First-principles data

[DFT-PBEsol] Ba4SrO5 [I4/m]: elastic tensor component C13 = 48.65 GPa, elastic tensor component C33 = 139.0 GPa, elastic tensor component C44 = 36.56 GPa, isotropic Poisson ratio (VRH) = 0.284, polycrystalline longitudinal sound velocity = 4.698 km/s, isotropic aggregate V_S = 2.580 km/s
[PET-MAD-S 1.6 (machine-learned potential)] BeNa₂SiTeSe₃ [No. 1]: G_H = 14.02 GPa, Young's modulus E in the Hill approximation = 36.69 GPa, isotropic Poisson ratio (VRH) = 0.309, polycrystalline longitudinal sound velocity = 3.690 km/s, isotropic aggregate V_S = 1.941 km/s, Debye temperature (elastic) = 221.1 K
[DFT-r2SCAN] cubic CsSnCl₃: G_H = 11.15 GPa, Young's modulus E in the Hill approximation = 29.26 GPa, elastic tensor component C11 = 58.05 GPa, elastic tensor component C12 = 9.95 GPa, elastic tensor component C44 = 6.28 GPa
[DFT (LDA)] MnFe2Si [Fm-3m], -2% biaxial strain in the (001) plane: magnetization M = 0.7 μB/atom; vs measured: unstrained MnFe2Si (Fm-3m): saturation moment per atom 0.625 μB (isothermal magnetization at 100 K)